Calculated properties

GFN1-xTB (tight binding) gives monoclinic Ga6PAs5 [Cm] (-3% (010) biaxial strain, out-of-plane dimension fixed) an E(ε) − E(0) of 18.88 meV/atom and a mean biaxial stress (tension positive) of -4.678 GPa.
rVV10 predicts that InSbSe4 [P2/c] has a mean density of states in a window of roughly ±0.4 eV centred on E_F of 0.229 states/eV per atom.
PET-MAD-S 1.6 (machine-learned potential) gives ZnSnAs2 [Cm] an E_form of -0.23 eV/atom. As measured, ZnSnAs2 (I-42d) has a formation enthalpy of -58.6 kJ/mol, or -0.152 eV/atom.
r²SCAN+D3(BJ)-ATM gives tetragonal Ag5Cu3 [I4mm] a mean density of states in a window of roughly ±0.2 eV centred on E_F of 0.246 states/eV per atom.
LDA gives orthorhombic Sc3Ga [Immm] a calculated band gap of 0.00 eV.
GGA-PBEsol gives orthorhombic Bi [Pnma] (initial space group P21/m) a ρ of 10.46 g/cm³, a nearest-neighbor distance averaged over all atoms of 3.213 Å, a lattice parameter a of 6.371 Å, a b-axis lattice constant of 4.598 Å, a c-axis length of 4.531 Å and a shortest Bi nearest-neighbor distance of 3.213 Å. Measurements on Bi (rhombohedral, R-3m) find a density of 9.8 g/cm³ (298 K).
r²SCAN predicts that orthorhombic Ta3Co5 [Cmmm] (-1.2% strain applied along the [010] axis) has a lattice parameter a of 6.891 Å, a b-axis lattice constant of 7.702 Å, a c-axis length of 3.878 Å, a ρ of 13.51 g/cm³, a nearest-neighbor distance averaged over all atoms of 2.514 Å and a shortest Co–neighbor distance in the first coordination shell of 2.479 Å.
PET-MAD-S 1.6+D3(BJ) (machine-learned potential) predicts that monoclinic C4H9NO4Se [Pc] (P = 1.5 GPa) has a volume per atom of 8.9 Å³ per atom.
GGA-PBEsol predicts that monoclinic NaTiSe4 [P2_1/c] has a volume per atom of 23.6 Å³ per atom. Experiment gives NaTiSe4 (P21/c) a volume of 23.86 Å³/atom (diffraction).
LDA gives tetragonal Sc3Ru2Pt [P4/mmm] a mean density of states in a window of roughly ±0.2 eV centred on E_F of 0.447 states/eV per atom.
optB88-vdW predicts that tetragonal ordered Pd4Te0.5S0.5 [P-4] ([110]–[001] shear strain: +1.5%) has a calculated band gap of 0.00 eV.
PET-MAD-S 1.6 (machine-learned potential) gives rhombohedral YAuTe2 [R-3m] an elastic tensor component C11 of 92.13 GPa, an elastic tensor component C12 of 60.03 GPa, an elastic tensor component C13 of 52.50 GPa, an elastic tensor component C33 of 88.35 GPa and an elastic tensor component C44 of -0.35 GPa.
LDA predicts that hexagonal Zn4GaAlO7 [P6_3/mmc] (lattice parameters set to Zn4InAlO7 values) has an electron band mass of 0.23 m₀.
GGA-PBEsol gives orthorhombic SrV2O4 [Cmcm] (remark: without LO-TO splitting) a highest optical phonon frequency at Γ of 571 cm^-1.
r²SCAN+D3(BJ) gives monoclinic Lu2Br5 [P2_1/m] (+1.5% strain applied along the [010] axis) (remark: doubtful: the average over energy may be far from the value at the Fermi level itself, and can even change the other way) a mean density of states in a window of roughly ±0.4 eV centred on E_F of 0.366 states/eV per atom.
r²SCAN+D4 gives Bi4S3Te3 [Cm] (+3% biaxial strain in the (0001) plane) a calculated band gap of 0.40 eV. Experimentally, unstrained Bi2Te1.5S1.5 (alloy, R-3m) has a band gap of 0.2 eV (ARPES at 10-80 K).